Simulation summary

crystal & space group & case & method & remark & result & lab value \\
\hline
Zr$_2$AgGa & P4/mmm, tetragonal & - & PET-MAD-S 1.6 (machine-learned potential) & - & elastic stiffness constant C$_{44}$ 66.26 GPa; Poisson's ratio (Voigt–Reuss–Hill average) 0.354; longitudinal wave speed c$_L$ in a polycrystal 4.288 km s⁻¹; speed of sound (shear waves, polycrystal) 2.036 km s⁻¹; θ$_D$^el 254.9 K & - \\
Y$_2$C$_3$N$_6$ & C2/m, monoclinic & +2.4% biaxial strain in the (001) plane, other dimensions held & PET-OMat-S (machine-learned potential) & - & strain energy 7.975 meV atom⁻¹; mean in-plane normal stress in the tension-positive convention 3.905 GPa & - \\
YGa$_4$ScN$_6$ & P3m1, trigonal & - & LDA & - & hole eff. mass (directional harmonic avg.) 0.576 mₑ & - \\
Al4P3As & R3m & at 4 GPa & PET-OMAD-S+D3(BJ) (machine-learned potential) & - & isotropic average of the lattice thermal conductivity tensor at 300 K 33.82 W/(m·K); in-plane (⊥ c) lattice thermal conductivity at 300 K 40.35 W/(m·K); κ$_l$,avg (300 K, no isotope scattering) 33.82 W/(m·K) & - \\
MgP4 & P21/c & - & GGA-PBEsol & - & computed band gap 0.4 eV & - \\
YO$_2$ & C2/m, monoclinic & - & CAM-B3LYP & - & computed minimum direct band gap 9.503 eV & - \\
CuAgHgSnS$_4$ & I$\bar{4}$, tetragonal & +1.5% biaxial strain in the (001) plane & r²SCAN & - & strain energy 1.720 meV atom⁻¹; mean in-plane normal stress in the tension-positive convention 0.790 GPa & - \\
BaTiN2 & I-42d & - & r²SCAN & - & a 5.783 angstrom; c-axis lattice parameter 8.152 angstrom; calculated density 5.194 g/cm3; average distance from each atom to its closest neighbor 2.136 angstrom; minimum distance from Ti to its nearest neighbors 1.922 angstrom; distance from titanium to the furthest atom in its first coordination sphere 1.922 angstrom & - \\
L12 TiPd$_3$ & - & -0.75% biaxial strain in the (111) plane & MEAM (force field) & - & strain energy 1.574 meV atom⁻¹; mean in-plane normal stress in the tension-positive convention -2.301 GPa & - \\
AsSeCl & P2$_1$/m, monoclinic & - & LDA & - & computed band gap 0.9 eV & - \\
Ba$_2$Pd$_2$TeSe & C2/m, monoclinic & - & HSE & - & computed band gap 0.6 eV & - \\
Ir$_3$Co & Pm$\bar{3}$m, cubic & - & HSE12s & doubtful: a missing or small moment may come from starting with too little spin, or none & average DOS within approximately ±0.2 eV of the Fermi level 0.928 states/eV per atom; mean Fermi velocity ⟨v$_F$⟩ 4.518 10⁵ m/s & - \\
CsGaH$_2$ & Cmcm, orthorhombic & - & GGA-PBEsol & doubtful & ⟨ε$_∞$⟩ 6.920; mean long-wavelength refractive index 2.631 & - \\
ReMo$_2$S$_3$Se$_2$Te & Cm, monoclinic & - & HSE06+D3(BJ) & - & computed band gap 0.0 eV & - \\
WCrO$_4$ & Immm, orthorhombic & - & r²SCAN & - & net magnetization 0.0 Bohr magnetons per atom & - \\
Ti$_3$Pt & Pm$\bar{3}$n, cubic & +2% biaxial strain in the (111) plane & r²SCAN & - & average DOS within approximately ±0.2 eV of the Fermi level 1.160 states/eV per atom; strain energy 7.275 meV atom⁻¹; mean in-plane normal stress in the tension-positive convention 3.849 GPa & - \\
MgLi$_2$SiSe$_4$ & Pmn2$_1$, orthorhombic & - & HSE & doubtful & hole eff. mass (directional harmonic avg.) 0.913 mₑ & - \\
HgCrF$_6$ & R$\bar{3}$, rhombohedral & - & HSE & - & formation energy per atom -2.2 eV atom⁻¹ & - \\
KN$_3$ & R$\bar{3}$m, rhombohedral & - & r²SCAN & - & cell volume per atom 20 A^3/atom & KN3 (I4/mcm): volume 16.62 Å³/atom (diffraction) \\
Cs$_5$CuSb$_2$ & R$\bar{3}$m, rhombohedral & - & GGA-PBEsol & doubtful & ε(0) 16 & - \\
NiSnIn & Imma & - & HSE & - & average DOS within approximately ±0.2 eV of the Fermi level 0.325 states/eV per atom & - \\
PtCu$_2$In & I$\bar{4}$m2, tetragonal & - & HSE & - & formation energy per atom -0.3 eV atom⁻¹ & - \\
Cs2BaCaZnSe4 & Cm & - & r2SCAN+D3(BJ) & doubtful & hole eff. mass (directional harmonic avg.) 1.283 mₑ & - \\
ZrAgPdAu & Pmmm, orthorhombic & - & GGA-PBEsol & - & average DOS within approximately ±0.2 eV of the Fermi level 0.739 states/eV per atom; mean Fermi velocity ⟨v$_F$⟩ 4.247 10⁵ m/s; VRH shear modulus G 24.20 GPa; E$_{VRH}$ 68.87 GPa; Poisson's ratio (Voigt–Reuss–Hill average) 0.423; longitudinal wave speed c$_L$ in a polycrystal 3.891 km s⁻¹ & - \\